Calculated properties

crystal, space group, theory, cell volume per atom [A^3/atom], expt.
NpB2, P6/mmm, r²SCAN, 11.6, volume 11.49 Å³/atom (diffraction)
Pd3Pb2S2, R-3m, GGA-PBEsol, 20.1, -
YRhGa, Pnma, r²SCAN, 18.8, -
CuAlS2, P3m1, r2SCAN+rVV10, 16.3, CuAlS2 (I-42d): volume 18.57 Å³/atom (diffraction)
Rb2FeF4, I4/mmm, r2SCAN+U, 17.4, -
Li2Ag7Al3, I4/mmm, r²SCAN, 15.9, -
Cd2Al2Te5, P1, r²SCAN, 33.3, -
Na3NiF6, C2/m, r2SCAN+U, 12.3, Na3NiF6 (P21/c): volume 12.11 Å³/atom (diffraction)
Mn2FeSb2, Pnma, r²SCAN, 18.1, -
MnCo3, Fm-3m, r²SCAN, 11.5, -
RbPoF5, I4mm, r²SCAN, 32.4, -
elpasolite Cs2NaLaBr6, -, HSEsol, 38.0, -